Simulation summary

Crystal; Symmetry; Case; Theory; Remark; Result; measured
hexagonal diamond silicon; -; (0001) face, 9.5 Å film with H-terminated surfaces; PW91; -; ionization potential (IP) 4.69 eV; -
In5GaP5Sb; P3m1; Si substituting for Ga, 1 in 4; PBE; -; "a-axis lattice constant 4.244 Å; c-axis length 20.80 Å; ⟨d⟩ from the doped site to its 4 NNs 2.391 Å; ΔV/V (per-atom volumes) -0.077 %"; -
cadmium telluride; -; P_Te center, substituted fraction x = 1/16; LDA; -; substitution energy 0.98 eV; -
AgSbBr4; P2/m; sheet, 2 layers; PBE0@PBE; -; calculated energy band gap 3.39 eV; -
Ga2Al3NP4; Cm; (010) surface, 7.4 Å film; PBEsol; -; CBM depth below vacuum 4.15 eV; -
EuCo2As2; I4/mmm; -; PBEsol; -; "a-axis lattice constant 3.958 Å; c-axis length 10.21 Å; ρ_calc 8.713 g cm⁻³; mean nearest-neighbour (NN) spacing 2.467 Å; shortest interatomic distance 2.304 Å"; a = 3.929, c = 11.512 Å (ThCr2Si2 type, single crystal, 293 K, single-crystal X-ray diffraction)
Al4Hf2C5; R-3m; -; MS2; -; average DOS within approximately ±0.4 eV of the Fermi level 0.136 states/eV per atom; -
TbYZr2Ru4Cu4; P3m1; -; PBEsol; -; atomic volume 16.1 A^3/atom; -
YBi2SbS6; Cm; two-dimensional (2D) nanosheet, layer number N = 1; PBE+D3(BJ); -; "mean nearest-neighbour (NN) spacing 2.671 Å; thickness between the outermost atoms 6.433 Å; a-axis lattice constant 3.945 Å; cell length b 6.939 Å"; -
KO4Br; I41/a; (001) face, 6.5 Å thin film; PBEsol; -; CBM depth below vacuum 4.27 eV; -
ordered NaTa0.5Nb0.5O3; R3; -; PBE; -; "Hill shear modulus 58.60 GPa; aggregate Young's modulus Y (VRH) 150.1 GPa; second-order elastic constant C11 213.1 GPa; second-order elastic constant C12 69.25 GPa; second-order elastic constant C13 66.08 GPa; second-order elastic constant C33 199.4 GPa"; -
Au5CuSn6; R-3; neutral N interstitial, 24-atom cell; optB86b-vdW; -; average DOS within approximately ±0.4 eV of the Fermi level 0.369 states/eV per atom; -
TiWTaC3; P3m1; (11-20) face, 4.6 Å thin film; PBEsol; -; surface energy 3.54 J/m2; -
eta-AuSn4; Ccce; (001) face, 13.0 Å thin film; RPBE; -; work function 4.05 eV; -
ordered Ge0.3Si0.7; R3m; neutral Si_Ge center (site 3 of 3), 30-site supercell; GFN1-xTB (tight binding); -; "calculated widest band gap in the vicinity of the Fermi level 0.394 eV; calculated E_gap (HOMO-LUMO) 0.394 eV"; Ge0.3Si0.7 (alloy, amorphous): optical gap 1.5 eV (film, hydrogenated (a-Si1-xGex:H))
TaOs2Al; Fm-3m; Ga_Al center, substituted fraction x = 1/8; LDA (VWN); -; average DOS within approximately ±0.4 eV of the Fermi level 0.076 states/eV per atom; -
theta-tantalum mononitride; P-6m2; (11-20) face, 4.4 Å thin film; PBEsol; -; work function 4.21 eV; TaN (phase not stated): work function 4.3 eV (film, approximate, gate metal)
NiIr; P4/mmm; (110) face, 7.5 Å thin film; PBE; -; work function 5.21 eV; -
MoAu5; P-3m1; -; PBE; -; ρλ product along [001] 7.697 10⁻¹⁶ Ω m²; -
In2SiGeO7; Cm; -; PBE; doubtful: it includes the strain energy of another functional's geometry; In2Si2O7–In2Ge2O7 mixing energy (C2/m endmembers as reference) 4.340 meV per atom; -
A15 Nb3Si; Pm-3n; -; r2SCAN; -; "aggregate compressional wave velocity V_P 6.176 km/s; S-wave velocity of the polycrystalline material 3.132 km/s; Debye temperature from elastic wave velocities 407.8 K"; Debye temperature 310 K (A15)
ordered Hf0.5Ti0.5O2; Pmn21; (100) face, 3.9 Å thin film; vdW-DF-cx; -; ionization potential (IP) 7.65 eV; -
SiGe; Pmma; As substituting for Ge (next to 2 Ge and 2 Si), 1 in 16; PBE; -; substitution energy 0.45 eV; -
antifluorite rubidium selenide; -; (111) face, 4.6 Å thin film; PBEsol; -; "mean nearest-neighbour (NN) spacing 3.445 Å; separation of the film's two opposite outermost atomic planes 2.314 Å; shortest interatomic distance 3.445 Å"; -
Ta3CrSe8; -; two-dimensional (2D) nanosheet; r2SCAN; -; work function 4.80 eV; -
Fe2CoPd; P4/mmm; -; PBE; -; atomic volume 12.8 A^3/atom; -
Si3Ge3N8; C2; -; PBEsol; -; E_form -0.62 eV/atom; -
ordered Zr0.5Ti0.5NbB4; Cmmm; -; r2SCAN; -; E_form -0.92 eV/atom; -
HfSnTe3S; Pm; -; PBE+D3(BJ); doubtful; average DOS within approximately ±0.2 eV of the Fermi level 0.276 states/eV per atom; -
mercuric selenide; -; slab cut parallel to the (110) plane, ~9 Å thick; HSE06; -; calculated energy band gap 1.28 eV; -
CoPdSi2; P21; (001) surface, 9.2 Å film; PET-MAD-S 1.6 (machine-learned potential); -; surface energy 1.34 J/m2; -
Bi2Se; P-3m1; neutral V_Bi center (site 2 of 4), 36-site supercell; revTPSS; doubtful; average DOS within approximately ±0.4 eV of the Fermi level 0.371 states/eV per atom; -